| formula | symmetry | system | functional | remark | highest zone-center phonon [cm⁻¹] | experiment |
|---|---|---|---|---|---|---|
| fluorite-type CoSi2 | No. 225 | (001)-plane biaxial strain: +2.4% | DFT-PBE | without LO-TO splitting | 352 | - |
| intermetallic AuZn | No. 227 | in the LiZn lattice | PET-OMat-S (machine-learned potential) | without LO-TO splitting | 182 | - |
| B2 CoGa | - | (110) biaxial strain, ε_∥ = +3%, ε_⊥ = 0 | DFT-PBE | without LO-TO splitting | 214 | - |
| Sr2SiCO6 | No. 155 | (0001)-plane biaxial strain: +3% | PET-OMat-S (machine-learned potential) | without LO-TO splitting | 1329 | - |
| Be | P63/mmc | at 12 GPa | PET-OMAD-S (machine-learned potential) | without LO-TO splitting | 786 | - |
| Ba3HfSn2O9 | Cmmm | - | SevenNet-l3i5 (machine-learned potential) | without LO-TO splitting | 724 | - |
| cesium lithium chromium oxide (CsLiCrO4) | No. 216 | - | AM05 | without LO-TO splitting | 951 | - |
| Ba2TiSnO6 | Fm-3m | at 8 GPa | DFT-PBEsol | without LO-TO splitting | 802 | - |
| Ni2Zn2SbAs | No. 99 | uniaxial strain ε = -1.5% along [001] | DFT-PBEsol | without LO-TO splitting | 243 | - |
| CdZnO2 | P3m1 | at 5 GPa | AM05 | without LO-TO splitting | 578 | - |
| TiSiO4 | No. 5 | - | rigid-ion Morse (force field) | without LO-TO splitting | 1064 | - |
| Cs2O6IBr | No. 8 | - | revPBE+D3(BJ) | without LO-TO splitting | 731 | - |
| ScBCO | - | two-dimensional (2D) nanosheet | DFT (LDA) | without LO-TO splitting | 746 | - |
| intermetallic BaRuBi2 | No. 139 | - | SevenNet-l3i5 (machine-learned potential) | without LO-TO splitting | 187 | - |
| cassiterite (SnO2) | - | -3% [001] uniaxial strain, lateral dimensions fixed | PET-OMat-S (machine-learned potential) | without LO-TO splitting | 740 | unstrained SnO2 (rutile, P42/mnm): highest zone-centre phonon = 776 cm⁻¹ (single crystal, B2g, Raman) |
| hexagonal close-packed Ti | - | - | GFN1-xTB (tight binding) | without LO-TO splitting | 303 | - |
| B2 HfRu | - | (110)-plane biaxial strain: -2% | DFT-PBEsol | without LO-TO splitting | 190 | - |
| monoclinic InSe | - | (001)-plane biaxial strain: +3.6% | vdW-DF-cx | without LO-TO splitting | 194 | unstrained InSe (γ (3R), R3m): highest zone-centre phonon = 225 cm⁻¹ (single crystal, A1 nonpolar mode, Raman scattering) |
| lanthanum scandium indium nitride (La3Sc2InN6) | No. 156 | - | PET-OMat-S+D3(BJ) (machine-learned potential) | without LO-TO splitting | 541 | - |
| indium gallium aluminum arsenide (InGaAlAs3) | No. 156 | - | GFN1-xTB (tight binding) | without LO-TO splitting | 341 | - |
| MoSSe | - | two-dimensional (2D) nanosheet | PET-OMAD-S (machine-learned potential) | without LO-TO splitting | 432 | - |
| ZnO | F-43m | -4.5% biaxial strain in the (110) plane | WC | without LO-TO splitting | 437 | unstrained ZnO (P63mc): highest zone-centre phonon = 551.7 cm⁻¹ (single crystal, 10 K, inelastic neutron scattering) |
| SbNbO4 | Pna21 | +0.5% biaxial strain in the (001) plane | DFT-r2SCAN | without LO-TO splitting | 900 | - |
| potassium cadmium phosphide (K4CdP2) | No. 166 | uniaxial strain ε = -1.6% along [11-20] | DFT-PBEsol | without LO-TO splitting | 344 | unstrained K4CdP2 (R-3m): highest zone-centre phonon = 355 cm⁻¹ (powder, far-infrared absorption) |
| K2AuAs | Cmcm | - | DFT-PBEsol | without LO-TO splitting | 216 | - |
| Al2NP | No. 160 | (0001)-plane biaxial strain: +2% | PET-OMat-S+D3(BJ) (machine-learned potential) | without LO-TO splitting | 643 | - |
| PbRu2ZrO6 | P4/mmm | - | MACE-MPA-0 (machine-learned potential) | without LO-TO splitting | 772 | - |
| yttrium aluminum selenide (YAlSe3) | No. 167 | - | DFT-PBEsol | without LO-TO splitting | 319 | - |
| double perovskite Ba2MgWO6 | No. 225 | uniaxial strain ε = -1.5% along [001] | DFT-PBE | without LO-TO splitting | 786 | unstrained Ba2MgWO6 (Fm-3m): highest zone-centre phonon = 812 cm⁻¹ (powder, Raman) |
| hexagonal La2O2S | No. 164 | (0001) biaxial strain, ε_∥ = +1.5%, ε_⊥ = 0 | MACE-MPA-0 (machine-learned potential) | without LO-TO splitting | 376 | - |
| Sc2GaN3 | P-3m1 | -2.4% uniaxial strain along [11-20] | DFT-PBEsol | without LO-TO splitting | 661 | - |
| hafnium tantalum carbide (HfTaC2) | No. 123 | - | DFT-r2SCAN | without LO-TO splitting | 634 | - |